First-principles data

With N12, we obtain for Ag2ZnSnTe4 (I-4) (remark: doubtful: the gap is so narrow that the bands may be crossed or inverted) a calculated Eg (direct) of 0.100 eV. Calculations on Nb3In (Pm-3n) with DFT-LDA yield a D(E) averaged from about 0.2 eV below to about 0.2 eV above EF of 1.542 states/eV per atom. Calculations on beta-gallium(III) nitride with GFN1-xTB (tight binding) yield a cell volume per atom of 12.9 Å³/atom. When GaN (P63mc) is measured, the volume is 11.52 Å³/atom (diffraction). Calculations on delafossite CuGaO2 (R-3m) (+1.6% uniaxial strain along [0001], other dimensions held) with DFT (PBEsol) yield an ε(0) of 10.8. Calculations on Na2HgSiS4 (I-42m) with HSE06 hybrid DFT yield a cell volume per atom of 24.4 Å³/atom. With rVV10, we obtain for α-GeSe (Pnma) (+0.5% uniaxial strain along [010]) a cell volume per atom of 25.1 Å³/atom. Measurements on unstrained GeSe (Pnma) find a volume of 22.57 Å³/atom (diffraction). Calculations on HfIrCu (Cmcm) ((010) plane strained biaxially by +1.6%) with AM05 yield a calculated band gap of 0.00 eV. With PET-OMAD-S (machine-learned potential), we obtain for CdHg2STe2 (C222) an enthalpy of formation of -0.14 eV per atom.